Calculated properties

PET-MAD-S 1.6 (machine-learned potential) predicts that Cd5MgSr (space group I-4m2) has a lowest optical phonon frequency at Γ (imaginary shown as negative) of 54.86 cm-1. DFT (PBEsol) gives MoPd3 (space group R-3m) (+6.75% shear strain between [1-100] and [11-20]) a lowest optical phonon frequency at Γ (imaginary shown as negative) of 69.64 cm-1. hybrid DFT (HSE06) gives Pd3CaB (space group P4mm) (+4.5% shear strain between [001] and [110]) a lowest optical phonon frequency at Γ (imaginary shown as negative) of 105.8 cm-1. PET-MAD-S 1.6 (machine-learned potential) predicts that Mg2Zn2SeTe3 (space group R3m) (-1% uniaxial strain along [11-20]) has a lowest optical phonon frequency at Γ (imaginary shown as negative) of 31.44 cm-1. DFT (r2SCAN) predicts that Ruddlesden–Popper Ti2Sr3O7 (+1.6% biaxial strain in the (001) plane) has a lowest optical phonon frequency at Γ (imaginary shown as negative) of -104.6 cm-1, a ⟨ε∞⟩ of 4.889, a direction-averaged n(0) of 2.211 and a signed birefringence (nε − nω) of -0.029. As measured, unstrained Ti2Sr3O7 (I4/mmm) has an electronic permittivity of 4.7 (powder, infrared reflectivity fit). DFT (r2SCAN) predicts that antiperovskite SnSr3O (+1.6% uniaxial strain along [001]) has a lowest optical phonon frequency at Γ (imaginary shown as negative) of 81.90 cm-1. DFT (PBEsol) gives VAg2PO6 (space group C2/m) a lowest optical phonon frequency at Γ (imaginary shown as negative) of 14.22 cm-1, a ⟨ε∞⟩ of 5.341 and a direction-averaged n(0) of 2.311. DFT (PBEsol) predicts that SnHfSiGeO7 (space group P1) (-3.6% uniaxial strain along [001]) has a lowest optical phonon frequency at Γ (imaginary shown as negative) of 65.91 cm-1, a ⟨ε∞⟩ of 4.345 and a direction-averaged n(0) of 2.085. DFT (r2SCAN) predicts that SnZn2SiAs4 (space group I-42m) (+0.8% biaxial strain in the (001) plane) has a lowest optical phonon frequency at Γ (imaginary shown as negative) of 71.96 cm-1. DFT (PBEsol) gives Sn3TiS8 (space group R-3m) a lowest optical phonon frequency at Γ (imaginary shown as negative) of -58.62 cm-1. hybrid DFT (HSE06) predicts that MgBaSe2 (space group Cmcm) (on the lattice of BaMgS2) has a lowest optical phonon frequency at Γ (imaginary shown as negative) of -49.37 cm-1. rVV10 gives HfAs2O6F2 (space group P-3m1) (on the lattice of HfP2O6F2) a lowest optical phonon frequency at Γ (imaginary shown as negative) of -112.3 cm-1. PET-OMat-S (machine-learned potential) predicts that In4GaP2Sb3 (space group R3m) has a lowest optical phonon frequency at Γ (imaginary shown as negative) of 26.08 cm-1. rVV10 predicts that Bi2As2STe5 (space group R3m) has a lowest optical phonon frequency at Γ (imaginary shown as negative) of 17.80 cm-1. hybrid DFT (HSE06) predicts that Zn2Cu2La (space group I4/mmm) (+3% biaxial strain in the (110) plane, other dimensions held) has a lowest optical phonon frequency at Γ (imaginary shown as negative) of 88.56 cm-1. hybrid DFT (HSE06) predicts that AlNiRuHf (space group F-43m) has a lowest optical phonon frequency at Γ (imaginary shown as negative) of 182.9 cm-1.